Simulation summary

## TiMoC (R3m, #160)
r²SCAN results
density ρ: 6.798 g/cm^3
mean distance to the closest neighbouring atom: 2.103 angstrom
lattice constant a: 3.037 angstrom
c-axis length: 14.30 angstrom
average of the 3 shortest interatomic distances from the Mo site: 2.102 angstrom

## wurtzite InP (P63mc)
AM05 results
computed Eg (direct): 0.673 eV
experiment: InP (P63mc): band gap = 1.42 eV (nanostructure, 300 K, photoluminescence)

## TiNi2Zr (Fm-3m, #225), using the TiNi2Al cell parameters
r²SCAN results
average DOS within approximately ±0.2 eV of the Fermi level: 1.062 states/eV per atom
mean Fermi speed: 3.698 10⁵ m/s
maximum site-projected spin moment: 0.000 μB

## AuAgZn2 (Fm-3m, #225)
PET-OMAD-S (machine-learned potential) results
Hill shear modulus: 25.81 GPa
E_Hill: 72.21 GPa
elastic constant C11: 127.3 GPa
elastic constant C12: 114.8 GPa
elastic constant C44: 59.26 GPa
Voigt-Reuss-Hill Poisson ratio ν_VRH: 0.399